Calculated properties

Formula & Space group & System & Functional & Remark & Result & measured \\
\hline
1T-platinum diselenide & No. 164 & sheet, 5-layer slab & PBE+D3(BJ) & - & electronic DOS in a window of about ±0.2 eV centered on the Fermi energy 0.210 states/eV per atom & - \\
layered TiLiO2 & - & neutral vacant Li site, 28 atoms per supercell, pure elements as reference & r²SCAN & - & defect formation energy 1.45 eV & - \\
M'-yttrium tantalate & - & - & GGA-PBE & - & calculated band gap E_g 4.04 eV & optical gap = 5.1 eV (at an unstated temperature, from absorption and luminescence, on a powder) \\
Mo2W2Te5Se3 & No. 8 & Sb substitutional on Te (site 5 of 5), doped with 20% antimony & r²SCAN & - & calculated largest gap near E_F 0.250 eV; calculated gap between the highest occupied and lowest unoccupied levels 0.000 eV & - \\
ordered Mg0.8Zn0.2O & No. 12 & (100) surface, film thickness 17.2 Å & GGA-PBEsol & - & calculated band gap E_g 0.23 eV & - \\
alpha-cristobalite silica & - & (100) surface, film thickness 7.4 Å & BKS (force field) & - & γ_surf 1.82 J/m² & SiO2 (amorphous): mean surface energy = 0.259 J/m² (296 K, surface enthalpy, dried precipitated silica gel, heat of solution calorimetry) \\
NbLaBa2O6 & No. 12 & F substitutional on O (3-fold site), sublattice concentration 1/18 & GGA-PBEsol & - & calculated largest gap near E_F 3.222 eV; calculated gap between the highest occupied and lowest unoccupied levels 0.000 eV & - \\
Cd6S5Se & No. 156 & - & GGA-PBE & - & calculated largest gap near E_F 0.812 eV; calculated gap between the highest occupied and lowest unoccupied levels 0.812 eV & - \\
Ni3W2Si Laves phase & - & - & DFT-LDA & - & electronic DOS in a window of about ±0.4 eV centered on the Fermi energy 0.945 states/eV per atom & - \\
GeSb2Se4 & No. 160 & sheet, 1 monolayer & HSE & - & calculated band gap E_g 0.44 eV & - \\
Co3Ti3SiGe2 & No. 174 & - & GGA-PBEsol & - & electronic DOS in a window of about ±0.4 eV centered on the Fermi energy 0.752 states/eV per atom; maximum local spin moment 0.001 μB & - \\
ordered SnS0.25Se1.75 & No. 5 & - & r²SCAN & - & formation energy from the elements -0.39 eV/atom & - \\
SnPb3O4 & No. 25 & sheet, 1 monolayer & HSE06@PBE & doubtful & E_vac − E_VBM 5.56 eV & - \\
CuSn & - & (10-10) film, ≈7 Å thick, Sn → Al substitution at the outermost Sn sites & GGA-PBEsol & - & average nearest-neighbor distance ⟨d_NN⟩ 2.476 angstrom; out-of-plane distance between the outermost atoms 4.459 angstrom; distance from a substituent to the closest unsubstituted atom of the slab 2.443 angstrom & - \\
Ni3PdIr2Si3 & No. 38 & - & r²SCAN & - & formation energy from the elements -0.56 eV/atom & - \\
VW & Cmmm & (100) surface, 7.7 Å film & GGA-PBE & - & average nearest-neighbor distance ⟨d_NN⟩ 2.572 angstrom; extent of the slab's atomic coordinates along the surface normal 5.888 angstrom; minimum atomic pair distance r_min 2.541 angstrom & - \\
aluminum selenide (Al2Se3) & No. 9 & (010) surface, film thickness 13.4 Å & GGA-PBEsol & - & calculated band gap E_g 1.90 eV & bulk Al2Se3 (α, monoclinic, Cc): band gap = 3.1 eV \\
Al2CuMg & - & (001) film, ≈7 Å thick, Al → Tl substitution at the outermost Al sites & GGA-PBE & doubtful & electronic DOS in a window of about ±0.2 eV centered on the Fermi energy 0.423 states/eV per atom & - \\
ordered Ga0.75Al0.25N & No. 215 & neutral vacant Ga site, 32 atoms per supercell & DFT-LDA & - & M_tot per cell 3 μB; maximum local spin moment 0.225 μB & - \\
titanium (Ti) & No. 225 & neutral interstitial H, 27 atoms per supercell & GGA-PBEsol & - & greatest distance moved by any host atom 0.034 angstrom & - \\
VWO4 & No. 65 & (100) surface, film thickness 6.6 Å & GGA-PBE & - & γ_surf 0.70 J/m² & - \\
V3Co & Pm-3n & - & GGA-PBE & - & electronic DOS in a window of about ±0.4 eV centered on the Fermi energy 0.980 states/eV per atom & - \\
VZrP & No. 62 & (001) surface, film thickness 15.6 Å & GGA-PBEsol & - & electronic DOS in a window of about ±0.2 eV centered on the Fermi energy 0.670 states/eV per atom & - \\
TiWSe2Te2 & No. 187 & I substitutional on Te, sublattice concentration 1/8 & rev-vdW-DF2 & - & a-axis lattice constant 3.503 angstrom; lattice constant c 13.22 angstrom; mean dopant-site bond length (CN = 3) 2.750 angstrom; per-atom volume change ΔV/V_0 -0.124 % & - \\
strontium plumbate (SrPbO3) & No. 74 & - & GGA-PBEsol & - & Hill shear modulus 45.01 GPa; Young's modulus (Voigt–Reuss–Hill average) 119.7 GPa; maximum zone-centre vibrational frequency of the computational cell 597.3 cm-1; ν (Hill average) 0.330; polycrystalline longitudinal elastic wave velocity v_l 4.807 km/s; v_t (polycrystal) 2.422 km/s & - \\
YScIn2N4 & Cm & - & SevenNet-0 (machine-learned potential) & - & volume 13.1 Å3/atom & - \\
Sn4Mn6YGe2 & No. 191 & - & GGA-PBE & - & electronic DOS in a window of about ±0.4 eV centered on the Fermi energy 0.572 states/eV per atom; spin polarization near the Fermi level -13.10 %; maximum local spin moment 2.224 μB & ordered moment = 2.19 μB (hexagonal, Ge on 2c, single crystal, for Mn, 1.5 K, single-crystal neutron diffraction) \\
anatase-type zirconia & No. 141 & - & GGA-PBEsol & - & a-axis lattice constant 3.990 angstrom; lattice constant c 10.62 angstrom; calculated density 4.840 g cm⁻³; average nearest-neighbor distance ⟨d_NN⟩ 2.061 angstrom; minimum atomic pair distance r_min 2.061 angstrom & ZrO2 (α, monoclinic, P21/c): density = 5.68 g/cm³ (293 K) \\
ordered CdS0.5Se0.5 & No. 156 & (11-20) surface, film thickness 6.3 Å & GGA-PBEsol & - & average nearest-neighbor distance ⟨d_NN⟩ 2.508 angstrom; extent of the slab's atomic coordinates along the surface normal 4.671 angstrom; minimum atomic pair distance r_min 2.448 angstrom & - \\
ordered In0.5Ga0.5N & No. 160 & (11-20) surface, film thickness 10.2 Å & r²SCAN & doubtful: it includes the strain energy of another functional's geometry & γ_surf 1.44 J/m² & - \\
ordered PbSe0.6Te0.4 & No. 12 & (110) surface, film thickness 8.3 Å & GGA-PBE & doubtful: it includes the strain energy of another functional's geometry & γ_surf 0.30 J/m² & - \\
WTa & - & (100) film, ≈11 Å thick, Ta → Nb substitution at the outermost Ta sites & DFT-LDA & - & average nearest-neighbor distance ⟨d_NN⟩ 2.676 angstrom; out-of-plane distance between the outermost atoms 9.483 angstrom; distance from a substituent to the closest unsubstituted atom of the slab 2.699 angstrom & - \\